Calculated properties

| Formula | Space group | Case | Method | Result | lab value |
|---|---|---|---|---|---|
| ScGaO3 | R-3, no. 148 | - | HSE | calculated lowest direct bandgap 6.29 eV | - |
| 1T-Sc2CCl2 | P-3m1, no. 164 | - | HSE | calculated electronic band gap 1.63 eV | - |
| 1.5 µm Ga4AsP3 film with a doping density of 1 × 10^15 cm^-3 | - | - | VASP (mBJ) | V_BR 73.8 V; threshold for impact ionisation by electrons 3.42 eV; electron drift velocity under breakdown conditions 0.624 10⁷ cm/s | - |
| Mo2Au6AlC | Pmm2, no. 25 | (010) surface plane | r²SCAN | surface energy per unit area 0.80 J/m^2 | - |
| Re5Ga4Si6 | P4/n, no. 85 | - | r²SCAN | atomic volume 13.5 Å³ per atom | - |
| ScZrN2 | R-3m, no. 166 | H interstitial | r²SCAN | single-atom hydrogen binding energy in the host -1.46 eV; lattice volume expansion due to a single hydrogen interstitial 2.9 Å^3; net cell magnetic moment change ΔM for one added H atom 0.00 Bohr magnetons | - |
| Si: silicon with 4 H added, structure d17113 | - | - | r²SCAN | relative energy (starting structure = 0) -0.30 eV | - |
| Ba3(PO4)2 | R-3m | - | DD-r2SCANH with spin-orbit coupling | calculated electronic band gap 8.80 eV | - |
| KCdCl3 | Pnma, no. 62 | - | r2SCAN+rVV10 | total magnetic moment per atom 0.00 μB/atom | - |
| ZrNF | P21/m, no. 11 | - | HSE | calculated lowest direct bandgap 3.14 eV | - |
| Tl2ThF6 | P-62m, no. 189 | - | r²SCAN | calculated lowest direct bandgap 4.17 eV | - |
| ZrGa | I41/amd, no. 141 | - | r²SCAN | calculated density 6.96 g/cc; ΔE vs. competing phases -56 meV/atom; energy of cohesion 4.99 eV per atom; DOS(E_F) 0.47 per eV per atom | - |
| Ag2HgI4 | I-4 | - | r2SCAN+rVV10 | atomic volume 36.3 Å³ per atom | volume = 36.01 Å³/atom (diffraction) |
| 6H-perovskite Ba3MgSb2O9 | - | - | r²SCAN | total magnetic moment per atom 0.00 μB/atom | - |
| Al2O3: α-Al2O3 with 1 Ga and 1 O added, and 1 Al removed, structure 6d6304 | - | - | Our DFT code (PBEsol) | relative energy (starting structure = 0) -0.19 eV | - |
| TlLaOF2 | P4/nmm | (001) surface | band alignment in G0W0 (on r2SCAN's bands) | G₀W₀ ionization energy (IE) of the lowest-energy facet 5.92 eV; G0W0 electron affinity 1.75 eV | - |